At the EV93 level, trigonal PbZnTe2 (P3m1, no. 156) shows a me* of 0.57 m0. According to SevenNet-l3i5 (machine-learned potential), CsCrP2S7 (C2) has a V/N of 27.7 Å³/atom. When it is measured, the volume is 24.93 Å³/atom (290 K, diffraction). According to OFR2, tetragonal FeCo3Zn4 (P4/mmm, no. 123) has an average DOS within approximately ±0.2 eV of the Fermi level of 0.564 states/eV per atom, a spin polarisation in the vicinity of the Fermi level of -51.16 % and a maximum local spin moment of 2.475 μ_B. According to optB86b-vdW, rhombohedral V3Cr3RhGa (R3, no. 146) has an average DOS within approximately ±0.2 eV of the Fermi level of 1.496 states/eV per atom. At the rVV10 level, triclinic C6H8O4 (P1, no. 1) shows a computed electronic band gap of 3.00 eV. At the r²SCAN+D3(BJ) level, monoclinic HfZrSeO5 (Pm, no. 6) (ε_[010] = -0.5%, uniaxial) shows a V/N of 13.2 Å³/atom. According to SevenNet-0 (machine-learned potential), orthorhombic KAgF2 (Pmma, no. 51) has a formation energy per atom of -1.81 eV atom⁻¹. At the r2SCAN level, InPtSi (Pnma) shows a V/N of 17.8 Å³/atom.